DFT results

Within r²SCAN+D4, Ca3ZrSi2O9 (P21/c) is found to have a calculated direct band gap of 5.30 eV.
Gd-211 (BaGd<sub>2</sub>CuO<sub>5</sub>) was studied in PBE0, where its calculated direct band gap equals 4.53 eV.
Within RPBE, monoclinic CuMnO<sub>2</sub> is found to have a calculated direct band gap of 1.07 eV.
Within LC-ωPBE, T′-Nd2CuO4 (I4/mmm) (on the r2SCAN+U structure) (remark: 4f levels left out) is found to have a calculated direct band gap of 7.84 eV.
triclinic TlInP<sub>2</sub>Se<sub>6</sub> (P-1) was studied in r²SCAN0, where its calculated direct band gap equals 3.37 eV.
Experiment gives CaMoO4 (I41/a) a band gap of 3.79 eV (tetragonal scheelite, powder, UV-vis diffuse reflectance). scheelite-type CaMoO<sub>4</sub> (I4<sub>1</sub>/a) was studied in optB88-vdW, where its calculated direct band gap equals 3.31 eV.
Experimentally, Fe2Mo3O8 (P63mc) has a band gap of 1.0 eV (polar hexagonal A2Mo3O8 (kamiokite type), single crystal, optical transmittance). Within CAM-B3LYP, kamiokite (Fe<sub>2</sub>Mo<sub>3</sub>O<sub>8</sub>) (structure optimized with r2SCAN+U) is found to have a calculated direct band gap of 5.35 eV.
Measurements on CoTa2O6 (P42/mnm) find a band gap of 3.22 eV (trirutile, powder, UV-Vis diffuse reflectance). Within PBE0, trirutile CoTa<sub>2</sub>O<sub>6</sub> is found to have a calculated direct band gap of 4.77 eV.
Within r²SCAN0, tetragonal Pb<sub>2</sub>MnO<sub>4</sub> (P-42<sub>1</sub>c) (structure optimized with r2SCAN+U) is found to have a calculated direct band gap of 3.60 eV.
quartz-type GaAsO<sub>4</sub> was studied in HSE06+D3, where its calculated direct band gap equals 5.60 eV.
vacancy-ordered double perovskite Cs<sub>2</sub>SnBr<sub>6</sub> was studied in revPBE+D3, where its calculated direct band gap equals 1.38 eV.
Measurements on AgF (Fm-3m) find a smallest direct gap of 4.63 eV (single crystal, direct transition at zone centre). Within r²SCAN0, NaCl-type AgF is found to have a calculated direct band gap of 4.11 eV.
When RbSn2Br5 (I4/mcm) is measured, the optical gap is 3.2 eV (powder, optical spectroscopy). tetragonal RbSn<sub>2</sub>Br<sub>5</sub> (I4/mcm) (at the r2SCAN+rVV10 geometry) was studied in G₀W₀@PBE, where its calculated direct band gap equals 4.00 eV.
Experimentally, In2Te3 (F-43m) has a smallest direct gap of 1.14 eV (298 K). In2Te3 (Imm2) was studied in revPBE, where its calculated direct band gap equals 0.26 eV.
In experiments on BiTaO4 (P-1), the band gap is 3.06 eV (powder, UV-vis diffuse reflectance). orthorhombic BiTaO<sub>4</sub> (at the r²SCAN equilibrium geometry) was studied in CAM-B3LYP, where its calculated direct band gap equals 7.53 eV.
Within DFT-HSE06, brucite Mg(OH)<sub>2</sub> (P-3m1) is found to have a calculated direct band gap of 6.15 eV.
half-Heusler TiCoSb was studied in optB88-vdW, where its calculated direct band gap equals 1.71 eV.
When Cs2CdGe3Se8 (P212121) is measured, the band gap is 2.49 eV (orthorhombic). orthorhombic Cs<sub>2</sub>CdGe<sub>3</sub>Se<sub>8</sub> (P2<sub>1</sub>2<sub>1</sub>2<sub>1</sub>) was studied in r²SCAN+D4, where its calculated direct band gap equals 1.92 eV.
sodium bromate (P2₁3) was studied in SCAN, where its calculated direct band gap equals 5.12 eV.
Experiment gives Tl2SnS3 (C2/m) a band gap of 1.44 eV (monoclinic). monoclinic Tl<sub>2</sub>SnS<sub>3</sub> (C2/m) was studied in r²SCANh, where its calculated direct band gap equals 1.73 eV.
K2CrO4 (Pnma) was studied in B3LYP, where its calculated direct band gap equals 4.85 eV.
In experiments on Ba2YInSe5 (Cmc21), the band gap is 2.31 eV (powder, diffuse reflectance). Within r²SCANh, orthorhombic Ba<sub>2</sub>YInSe<sub>5</sub> (Cmc2<sub>1</sub>) is found to have a calculated direct band gap of 2.20 eV.
Experimentally, CuGaO2 (Pna21) has an optical gap of 1.47 eV (at an unstated temperature, by diffuse reflectance, on a powder). α-CuGaO<sub>2</sub> was studied in BEEF-vdW, where its calculated direct band gap equals 1.48 eV.
Measurements on HgIn2Te4 (I-4) find a band gap of 0.86 eV (defect chalcopyrite, 298 K, structure assignment uncertain). Within evGW0, defect chalcopyrite HgIn<sub>2</sub>Te<sub>4</sub> (at the r2SCAN+rVV10 geometry) is found to have a calculated direct band gap of 1.52 eV.